First-principles data

| crystal | symmetry | theory | remark | computed band gap [eV] | measured |
|---|---|---|---|---|---|
| CaMgPBr | R-3m | HSE06 | - | 2.78 | - |
| Er2Mg3Ru | #123 | r²SCAN | 4f levels left out | 0.00 | - |
| SnAsSe3 | #186 | HSE06 | - | 0.00 | - |
| Mg2Co2Si | #127 | r²SCAN | - | 0.00 | - |
| CsEuBr3 | Pnma | HSE06 | - | 3.32 | optical gap 2.9 eV (powder, diffuse reflectance) |
| Na2TlGdI6 | #5 | HSE06 | - | 3.75 | - |
| Cs3Cd2GeCl9 | #164 | HSE06 | - | 2.49 | - |
| ScAuZn3 | #44 | r²SCAN | - | 0.00 | - |
| NaAlNpO5 | #15 | r²SCAN | - | 1.96 | - |
| Cs2Po | Fm-3m | HSE06 | - | 2.17 | - |
| Tl3PO4 | P63 | GW (G₀W₀@r2SCAN) | - | 4.34 | - |
| CeAg8Se6 | #148 | HSE06 | - | 1.33 | - |
| RaYAgS3 | C2/m | HSE06 | - | 1.99 | - |
| SrMgSn | Pnma | HSE06 | - | 0.00 | - |
| Zn(BF4)2 | C2/m | HSE06 | - | 9.02 | - |
| Ca2PdO4 | #55 | HSE06 | - | 2.44 | - |
| Rb7Cu3O8 | #1 | HSE06 | - | 2.62 | - |
| K2Hf(PO4)2 | #147 | HSE06 | - | 6.79 | - |
| RbBi3O4Br2 | Amm2 | HSE06 | - | 3.30 | - |
| Ni6SiS2 | #107 | HSE06 | - | 0.00 | - |
| C6H4Ag2N2O5 | #14 | HSE06 | - | 2.90 | - |
| LuCu4Al8 | I4/mmm | r²SCAN | - | 0.00 | - |
| Zn5Al2S8 | #119 | GW (G₀W₀@r2SCAN) | - | 4.09 | - |
| MgCd2PuO6 | #146 | r2SCAN+U | - | 1.39 | - |
| Au3GeSb2 | #139 | r²SCAN | - | 0.00 | - |
| RbCuMnTe2 | #119 | HSE06 | - | 2.45 | - |
| Cs3ThU3Se8 | #166 | HSE06 | - | 0.82 | - |
| Ac2SeS2 | #164 | HSE06 | - | 3.24 | - |
| K2DyTmSe4 | #10 | HSE06 | 4f levels left out | 2.72 | - |
| CeTh2N4 | Pbam | r²SCAN | - | 1.31 | - |
| Y3ScSe4 | #65 | HSE06 | - | 0.00 | - |
| Rb2MgPu2Se6 | #12 | HSE06 | - | 1.32 | - |